- ilmenite-type SnZnO₃, +3% isotropic strain within the (0001) plane: DFT (PBEsol) (remark: doubtful) low-frequency dielectric constant 17.6
- PdKRbBr₂Cl₂ [P2/m, no. 10]: DFT (PBEsol) (remark: doubtful) low-frequency dielectric constant 5.4
- half-Heusler PbPtHf: DFT (PBEsol) (remark: doubtful) low-frequency dielectric constant 23.6
- AgBSSe [I2₁2₁2₁, no. 24]: DFT (PBEsol) low-frequency dielectric constant 11.0
- ZnCdMgSe₂S [P1, no. 1]: r2SCAN meta-GGA low-frequency dielectric constant 8.4
- SrBa3S4 [R-3m]: r2SCAN meta-GGA low-frequency dielectric constant 12.5
- LiVF6 [C2/m], -1.2% uniaxial strain along [001]: r2SCAN meta-GGA low-frequency dielectric constant 7.3
- cesium potassium silver oxide CsKAg₂O₄ [C2, no. 5], -3% isotropic strain within the (001) plane: r2SCAN meta-GGA low-frequency dielectric constant 6.7
- MgAl2Se4 [P-42m]: DFT (PBEsol) low-frequency dielectric constant 8.4
- cesium lanthanum molybdenum oxide CsLaMo₂O₈ [P-3m1, no. 164]: r2SCAN meta-GGA low-frequency dielectric constant 7.2
- Sn₂HfGeO₈ [Cmm2, no. 35]: DFT (PBEsol) low-frequency dielectric constant 16.0
- strontium magnesium selenide SrMgSe₄ [I222, no. 23]: r2SCAN meta-GGA low-frequency dielectric constant 11.5
- rubidium sodium telluride RbNaTe [P4/nmm, no. 129]: DFT (PBEsol) low-frequency dielectric constant 8.5
- AlGaMgSe₂STe [P1, no. 1]: DFT (PBEsol) low-frequency dielectric constant 9.5
- potassium platinum sulfide K₂PtS₂ [Cmc2₁, no. 36], at a pressure of 1 GPa: DFT (PBEsol) low-frequency dielectric constant 8.7
- MgK₂Cl₂I₂ [I4/mmm, no. 139]: DFT (PBEsol) low-frequency dielectric constant 8.1
- rutile GeO₂ [P4₂/mnm, no. 136], strained +3% in shear between [001] and [110]: DFT (PBEsol) low-frequency dielectric constant 14.2 [experimental value: unstrained GeO2 (P42/mnm): static permittivity = 14.5 (single crystal, in the basal plane, infrared reflectance)]
- Be₇CdS₅Se₃ [P3m1, no. 156], +0.5% isotropic strain within the (0001) plane: DFT (PBEsol) low-frequency dielectric constant 8.1
- Cs₃H₂F [Fmmm, no. 69]: DFT (PBEsol) low-frequency dielectric constant 10.8
- Ba₃Br₂Cl₄ [Amm2, no. 38]: r2SCAN+D3(BJ)-ATM low-frequency dielectric constant 12.1
- ordered ZnSe₀.₁₂₅Te₀.₈₇₅ [P-4m2, no. 115]: DFT (PBEsol) (remark: doubtful: two programs disagree under PBEsol) low-frequency dielectric constant 11.5
- calcium magnesium selenide CaMgSe₂ [C2/m, no. 12]: DFT (PBEsol) low-frequency dielectric constant 9.6
- aluminum gallium zinc oxide AlGaZnO₄ [R3m, no. 160]: DFT (PBEsol) low-frequency dielectric constant 13.9
- YAlO3 [Pnma], at 9 GPa: DFT (PBEsol) low-frequency dielectric constant 15.5 [experimental value: YAlO3 (orthorhombic, Pnma) at ambient pressure: static permittivity = 16 (at 1 MHz)]